Computed values

| formula | symmetry | system | functional | calculated band gap [eV] | measured |
|---|---|---|---|---|---|
| triclinic ordered Sb2Se0.5Te2.5 | P1 | +2% biaxial strain in the (100) plane | r²SCAN+D3(BJ) | 0.31 | - |
| HfScTi2Si4 | Pm | - | GGA-PBE | 0.00 | - |
| rhombohedral Ti4Zr3N7 | R3m | -1.5% uniaxial strain along [0001] | GGA-PBE | 0.00 | - |
| paraguanajuatite (bismuth selenide) | - | - | rev-vdW-DF2 | 0.19 | band gap = 0.27 eV (tetradymite, 298 K) |
| SnSi7C8 | Cm | +4.5% shear strain between [001] and [010] | HSE06@PBE | 2.22 | - |
| PbGe | R-3m | - | rev-vdW-DF2 | 0.00 | - |
| Sr3ZrHf2O9 | P4/mmm | - | PBEsol0 | 5.71 | - |
| tetragonal SnZrSr2O6 | I4/m | +1.5% biaxial strain in the (001) plane, other dimensions held | HSE06@PBE | 5.75 | - |
| diamond (carbon) | - | at 2 GPa | PBE0 | 6.52 | C (diamond, Fd-3m) at ambient pressure: band gap = 5.45 eV |
| anatase TiO2 | I41/amd | - | GLLB-SC | 4.28 | band gap = 3.2 eV (anatase) |
| Y2LuScO6 | R3 | R3 order with 23% unlike pairs | HSEsol | 6.04 | - |
| trigonal ordered Mg0.25Cd0.25Zn0.5O | P3m1 | +2.25% uniaxial strain along [11-20] | GGA-PBE | 0.46 | - |